PtSSe (space group P-3m1), sheet, 4 layers / r2SCAN+D3(BJ) / average distance from each atom to its closest neighbor 2.438 angstrom / out-of-plane distance between the outermost atoms 17.99 angstrom / average interlayer distance d 5.131 angstrom
Li4Rb3KTe4 (space group I4mm, no. 107) / DFT-HSE06 / heat of formation -1.19 eV per atom
chalcopyrite AgAlSe2 (space group I-42d), Sb substituting for Se, 1 in 16 / DFT-HSE06 / computed largest energy gap near the Fermi level 0.847 eV / computed gap between the highest occupied and lowest unoccupied levels 0.847 eV / total spin moment per cell 1 Bohr magnetons / maximum spin magnetic moment on a single atom 0.283 Bohr magnetons; vs lab value: undoped AgAlSe2 (I-42d): band gap 2.55 eV
Au2Ca2Ba (space group Cmc21, no. 36), V_Au^0 (7-fold site), 30-atom supercell / BEEF-vdW / electronic DOS in a window of about ±0.4 eV centered on the Fermi energy 0.752 states/eV per atom
SnInAg (space group F-43m, no. 216) / PET-MAD-S 1.6 (machine-learned potential) / lowest zone-center optical phonon frequency (negative if imaginary) 98.89 cm-1
BiSrAs (space group Cmcm, no. 63), V_Bi^0, 30-atom supercell / HSEsol (remark: doubtful: the cells may differ in a second way, such as a distortion that only some of them made, so their differences needn't come from the stated change) / electronic DOS in a window of about ±0.4 eV centered on the Fermi energy 0.320 states/eV per atom
BeK2Rb2As2(11-20) surface (space group R-3m, no. 166), d_slab = 5.7 Å / DFT-r2SCAN / surface energy per unit area 0.25 J/m²
VHf3N (space group Cmcm, no. 63) / DFT-HSE06 / computed bandgap 0.00 eV
IrCsS2 (space group P63/mmc, no. 194), V_Cs^0, 32-atom supercell, elemental reference states / DFT-HSE06 (remark: doubtful: it includes the strain energy of another functional's geometry) / E_form 1.72 eV
MoWSe3Te (space group P-6m2, no. 187), V_Se^0 (site 1 of 3), 48-atom supercell / r2SCAN+rVV10 / avg. 1NN radial relaxation around the defect (+ outward, − inward) -0.038 angstrom / displacement d_max of the most displaced host atom 0.044 angstrom
Al4Co2TaTi (space group P4mm, no. 99), Zr_Ta, substitution level 1/4 / DFT-r2SCAN / substitutional energy -0.30 eV
Al2GaInO6(001) surface (space group C2/c, no. 15), d_slab = 5.2 Å / SevenNet-l3i5+D3(BJ) (machine-learned potential) / surface energy per unit area 1.22 J/m²
FePd3Ni4 (space group I4/mmm) / DFT-HSE06 / net spin moment 0.94 Bohr magnetons per atom
Ni2Sc3Mg (space group P4/mmm, no. 123) / DFT-HSE06 / electronic DOS in a window of about ±0.4 eV centered on the Fermi energy 0.545 states/eV per atom
AuSrP (space group I-4m2, no. 119), P_Au^0, 30-atom supercell, elemental reference states / DFT-r2SCAN / E_form 0.66 eV
ScRu2Bi (space group Fm-3m) / PET-MAD-S 1.6 (machine-learned potential) / longitudinal wave speed c_L in a polycrystal 5.051 km/s / v_t (polycrystal) 2.898 km/s / Debye temperature Θ_D from the average sound velocity 372.9 K
LaKS2(11-20) surface (space group R-3m, no. 166), d_slab = 12.7 Å / DFT-PBEsol / surface energy per unit area 0.71 J/m²
ferroelectric TaLiO3 (space group R3c, no. 161), Au_Ta, substitution level 1/14 / DFT-HSE06 / substitutional energy 12.80 eV
GaAlNiCoIr2Hf2 (space group I212121, no. 24) / TM (remark: doubtful: it includes the strain energy of another functional's geometry) / heat of formation -0.74 eV per atom
Al2TbGe2(11-20) surface (space group P-3m1, no. 164), d_slab = 8.4 Å / DFT-PBEsol / net spin moment 1.16 Bohr magnetons per atom
AuK5I4(100) surface (space group I4/mmm, no. 139), d_slab = 9.8 Å / DFT-PBEsol / surface energy per unit area 0.19 J/m²
Heusler AlFe2Mn(110) surface, d_slab = 4.0 Å / DFT-PBEsol (remark: not the ground state) / net spin moment 0.74 Bohr magnetons per atom
Ga2Al6P6BiSb (space group Cm, no. 8) / DFT (LDA) (remark: doubtful: it includes the strain energy of another functional's geometry) / heat of formation -0.32 eV per atom
NbHf2Sc3N6 (space group C2/m, no. 12) / DFT-r2SCAN / shortest nearest-neighbor distance 2.220 angstrom
Bi3Ca5 (space group P63/mcm, no. 193), Ge_Bi, substitution level 1/12 / DFT-PBEsol / electronic DOS in a window of about ±0.4 eV centered on the Fermi energy 0.317 states/eV per atom
PdMnYSi2(100) surface (space group I-4m2, no. 119), d_slab = 4.0 Å / DFT-HSE06 (remark: doubtful) / spin polarisation near the Fermi level 44.33 %
NbS (space group P3m1) / BEEF-vdW / electronic DOS in a window of about ±0.4 eV centered on the Fermi energy 0.618 states/eV per atom
Y2Rh3Si (space group P63/mmc) / DFT-PBEsol / K_0 157 GPa
Hf5Ge4 (space group P63/mcm, no. 193), V_Hf^0 (8-fold site), Ge-rich environment, 36 atoms per supercell / N12 / E_form 1.43 eV
anti-K2NiF4-type K4OBr2 / DFT-r2SCAN / heat of formation -1.70 eV per atom
GaAuAg2F6(010) surface (space group C2/m, no. 12), d_slab = 12.8 Å / DFT-HSE06 / surface energy per unit area 0.21 J/m²
WTaTi(11-20) surface (space group P3m1, no. 156), d_slab = 9.0 Å / DFT-PBEsol / electronic DOS in a window of about ±0.2 eV centered on the Fermi energy 1.127 states/eV per atom